Calculated properties

At the PET-OMat-S (machine-learned potential) level, MnPd2In [Fm-3m] (at 2.5 GPa) (remark: without LO-TO splitting) shows a highest optical phonon frequency at Γ of 181 cm-1.
According to r²SCAN, the Sr-Ca-Ni-Zn compound SrCaNi₂Zn [Imm2, No. 44] (on the lattice of SrCaPd2Zn) (remark: without LO-TO splitting) has a highest optical phonon frequency at Γ of 222 cm-1.
At the rigid-ion Morse (force field) level, Mg₂GeO₄ (magnesium orthogermanate) [Imma, No. 74] (remark: without LO-TO splitting) shows a highest optical phonon frequency at Γ of 842 cm-1. In experiments on Mg2GeO4 (Fd-3m), the highest zone-centre phonon is 777 cm⁻¹ (powder, Raman).
According to r²SCAN, InGa₂AlAs₄ (indium gallium aluminum arsenide) [Amm2, No. 38] (-1% uniaxial strain along [100]) (remark: without LO-TO splitting) has a highest optical phonon frequency at Γ of 355 cm-1.
According to GGA-PBEsol, Al₂PSb [Pmc2₁, No. 26] (+2.4% uniaxial strain along [001]) (remark: without LO-TO splitting) has a highest optical phonon frequency at Γ of 405 cm-1.
According to HSE12, AlGaS₂Se [Cm, No. 8] (+1% biaxial strain in the (100) plane, other dimensions held) (remark: without LO-TO splitting) has a highest optical phonon frequency at Γ of 503 cm-1.
At the GGA-PBEsol level, KInCl₃ (potassium indium chloride) [R3, No. 146] (remark: without LO-TO splitting) shows a highest optical phonon frequency at Γ of 248 cm-1.
According to MACE-MPA-0 (machine-learned potential), the La-Ti-Pd-Ir compound LaTi₂PdIr [I4mm, No. 107] (remark: without LO-TO splitting) has a highest optical phonon frequency at Γ of 236 cm-1.
At the r²SCAN level, Ba₂CoAgC (barium cobalt silver carbide) [P4/mmm, No. 123] (at 3 GPa) (remark: without LO-TO splitting) shows a highest optical phonon frequency at Γ of 707 cm-1.
According to GFN1-xTB (tight binding), Sn₃SiGe₄ [Pmm2, No. 25] (remark: without LO-TO splitting) has a highest optical phonon frequency at Γ of 351 cm-1.
At the GGA-PBEsol level, the Sr-Pt-Au compound Sr₂PtAu₃ [R3̄m, No. 166] (remark: without LO-TO splitting) shows a highest optical phonon frequency at Γ of 178 cm-1.
At the GGA-PBEsol level, the W-Mo-Pt compound WMoPt₂ [Pmm2, No. 25] (remark: without LO-TO splitting) shows a highest optical phonon frequency at Γ of 219 cm-1.
According to HSE, the Ta-Os compound Ta₂Os [P3̄m1, No. 164] (remark: without LO-TO splitting) has a highest optical phonon frequency at Γ of 209 cm-1.
According to LDA, In₄PAsSb₂ [P4̄m2, No. 115] (remark: without LO-TO splitting) has a highest optical phonon frequency at Γ of 288 cm-1.
According to r²SCAN, LuSb₂O₄Cl [P4/mmm, No. 123] (+2.4% biaxial strain in the (100) plane, other dimensions held) (remark: without LO-TO splitting) has a highest optical phonon frequency at Γ of 558 cm-1.
According to MACE-MPA-0 (machine-learned potential), TaAs (tantalum monoarsenide) [I4₁md, No. 109] (+3% shear strain between [001] and [110]) (remark: without LO-TO splitting) has a highest optical phonon frequency at Γ of 259 cm-1. Experimentally, unstrained TaAs (non-centrosymmetric body-centred tetragonal, I41md) has a highest zone-centre phonon of 260.9 cm⁻¹ (single crystal, 300 K, polarized Raman scattering).
According to HISS, Rb₂CaMgF₆ (rubidium calcium magnesium fluoride) [Fm3̄m, No. 225] (at 1.5 GPa) (remark: without LO-TO splitting) has a highest optical phonon frequency at Γ of 495 cm-1.
According to GGA-PBEsol, orthorhombic BaSi2 [Pnma] (-2% uniaxial strain along [010]) (remark: without LO-TO splitting) has a highest optical phonon frequency at Γ of 487 cm-1. In experiments on BaSi2 (orthorhombic, Pnma), the highest zone-centre phonon is 486 cm⁻¹ (film, Raman microscopy).
According to PET-OMat-S (machine-learned potential), BaAgSn [P4/nmm] (remark: without LO-TO splitting) has a highest optical phonon frequency at Γ of 122 cm-1.
At the HISS+SOC level, D022 TaAl3 [I4/mmm] (-1% biaxial strain in the (001) plane) (remark: without LO-TO splitting) shows a highest optical phonon frequency at Γ of 388 cm-1.
At the MACE-MPA-0 (machine-learned potential) level, the Ba-Pd-Ag-Ga compound BaPdAgGa [R3m, No. 160] (remark: without LO-TO splitting) shows a highest optical phonon frequency at Γ of 155 cm-1.
At the GGA-PBEsol level, Hg₃PbSeTe₃ [R3m, No. 160] (remark: without LO-TO splitting) shows a highest optical phonon frequency at Γ of 150 cm-1.
According to PET-OMat-S (machine-learned potential), MgCd₄Te₅ (magnesium cadmium telluride) [I4̄m2, No. 119] (remark: without LO-TO splitting) has a highest optical phonon frequency at Γ of 257 cm-1.
At the HSE12s level, the Pt-Au compound PtAu₃ [Pm3̄m, No. 221] (on the lattice of PtPd3) (remark: without LO-TO splitting) shows a highest optical phonon frequency at Γ of 214 cm-1.
According to GGA-PBEsol, SrMg₂P₂ (strontium magnesium phosphide) [I4/mmm, No. 139] (remark: without LO-TO splitting) has a highest optical phonon frequency at Γ of 351 cm-1.
According to SevenNet-0 (machine-learned potential), Ca₂NaKI₂Br₄ [Amm2, No. 38] (remark: without LO-TO splitting) has a highest optical phonon frequency at Γ of 188 cm-1.
According to r2SCAN+D3(BJ), InGaBi₂S₂ (indium gallium bismuth sulfide) [Cm, No. 8] (remark: without LO-TO splitting) has a highest optical phonon frequency at Γ of 292 cm-1.
At the GFN1-xTB (tight binding) level, Sn₆SiC [P3m1, No. 156] (+1.5% biaxial strain in the (0001) plane, other dimensions held) (remark: without LO-TO splitting) shows a highest optical phonon frequency at Γ of 543 cm-1.
At the r²SCAN level, ZrAl3-type InPd₃ (-1% biaxial strain in the (100) plane) (remark: without LO-TO splitting) shows a highest optical phonon frequency at Γ of 206 cm-1.
According to HSE, AlB2-type zirconium boride (+1.5% shear strain between [0001] and [1-100]) (remark: without LO-TO splitting) has a highest optical phonon frequency at Γ of 801 cm-1.
According to PET-MAD-S 1.6 (machine-learned potential), Zr₂HfN (zirconium hafnium nitride) [Immm, No. 71] (remark: without LO-TO splitting) has a highest optical phonon frequency at Γ of 541 cm-1.
At the r²SCAN level, L12 SnNi₃ [Pm3̄m, No. 221] (+1.6% uniaxial strain along [001]) (remark: without LO-TO splitting) shows a highest optical phonon frequency at Γ of 260 cm-1.